| Crystal | Space group | Case | Theory | Remark | Result | lab value |
|---|---|---|---|---|---|---|
| Ti2WO7 | No. 65 | - | r2SCAN+rVV10 | - | formation energy from the elements -2.74 eV per atom | - |
| B6S | No. 53 | - | r2SCAN+rVV10 | - | theoretical energy band gap 3.15 eV | - |
| Ce3EuErN5 | Cm | - | r2SCAN | 4f moments left out; the magnetic order is undecided | largest site-resolved magnetic moment 6.48 μB; saturation magnetisation μ_0M_s 0.62 T; Fermi-level spin polarization magnitude 79 %; E(lowest non-FM order) − E(FM) 3 meV per magnetic atom | - |
| BeCN2 | No. 9 | - | r2SCAN | - | average volume per atom 7.4 A^3/atom | - |
| CsNiO2 | No. 12 | - | r2SCAN | - | G 13 GPa; modulus of elasticity 36 GPa | - |
| AlPO4 | P21/c | - | r2SCAN | - | formation energy from the elements -2.83 eV per atom | AlPO4 (berlinite, P3121): formation enthalpy = -1733.9 kJ/mol (single crystal, 298 K) |
| AlRhZrO5 | Cc | - | r2SCAN | - | formation energy from the elements -2.67 eV per atom | - |
| Ta3CoB3 | Cmcm | - | r2SCAN | the magnetic order is undecided | net spin moment 0.00 μB per atom | - |
| Gd2ZrO5 | Cmcm | - | HSE06 | - | theoretical Eg^dir 5.59 eV | - |
| Sr2V3O9 | Cc | - | HSE06 | - | formation energy from the elements -2.82 eV per atom | - |
| InNbO3 | No. 9 | - | r2SCAN | - | D_calc 5.64 g/cm^3; decomposition energy ΔEd (compound minus competing phases) 52 meV atom⁻¹; cohesion energy 5.77 eV per atom | - |
| CuMoF5 | C2/c | - | r2SCAN+U | - | energy lowering from the most stable collinear to a spiral spin structure 4.6 meV per magnetic atom; magnitude of the spin-spiral wave vector q 370 ° per nm; spin-spiral period 10 Å; angular deviation δθ from collinearity for the nearest twisted spin pair in the magnetic spiral 34 degrees | - |
| FeCrF7 | No. 87 | - | r2SCAN+U+rVV10 | - | formation energy from the elements -2.60 eV per atom | - |
| Ti2RuO5 | No. 31 | - | r2SCAN+U | - | formation energy from the elements -2.66 eV per atom | - |
| Ba2Sn2Te | No. 166 | - | r2SCAN | - | theoretical energy band gap 0.00 eV | - |
| LuNiO2 | No. 12 | - | r2SCAN+U | - | formation energy from the elements -2.46 eV per atom | - |
| Mg2TaO4 | I41/amd | - | r2SCAN | - | D_calc 6.39 g/cm^3; decomposition energy ΔEd (compound minus competing phases) 198 meV atom⁻¹; cohesion energy 6.05 eV per atom | - |
| PtWCl6 | No. 47 | - | r2SCAN+rVV10 | - | net spin moment 0.00 μB per atom | - |
| MgTa2Mn | No. 123 | NM calculation | r2SCAN | - | D_calc 10.83 g/cm^3; cohesion energy 5.10 eV per atom; Fermi-level density of states 0.774 per eV per atom | - |
| LiSr3OsO6 | No. 5 | - | r2SCAN | - | formation energy from the elements -2.30 eV per atom | - |
| Y2NiSnSe6 | No. 60 | - | r2SCAN+rVV10 | - | D_calc 6.12 g/cm^3; decomposition energy ΔEd (compound minus competing phases) 53 meV atom⁻¹; cohesion energy 4.58 eV per atom | - |
| CdGaAsO | No. 147 | - | r2SCAN+rVV10 | - | average volume per atom 21.3 A^3/atom | - |
| SrNi2C2 | Pm | - | r2SCAN | - | largest site-resolved magnetic moment 0.83 μB; Fermi-level spin polarization magnitude 63 % | - |
| Ca4TiSi4O14·5H2O | P1 | - | r2SCAN+rVV10 | - | average volume per atom 9.9 A^3/atom | - |
| Sc2InN3 | No. 139 | - | r2SCAN | - | formation energy from the elements -1.39 eV per atom | - |
| Na2UO4 | Fd-3m | - | r2SCANh | - | average volume per atom 15.0 A^3/atom | Na2UO4 (Pccn): volume = 14.49 Å³/atom (diffraction) |
| WGaSi | P3212 | - | r2SCAN | - | average volume per atom 14.2 A^3/atom | - |
| YAu2InSe5 | No. 2 | - | r2SCAN+rVV10 | - | formation energy from the elements -0.80 eV per atom | - |
| ZnTiN2 | Pmc21 | - | r2SCAN | the crystal is unstable | energy released on O2 uptake 6.08 eV per molecule | - |
| CsKLiSb | No. 164 | - | HSEsol | - | average volume per atom 37.5 A^3/atom | - |
| CoFe3O6 | R3 | - | r2SCAN | - | average volume per atom 9.6 A^3/atom | - |
| MoFe3Au3ZnSn | Immm | - | r2SCAN | - | average volume per atom 16.0 A^3/atom | - |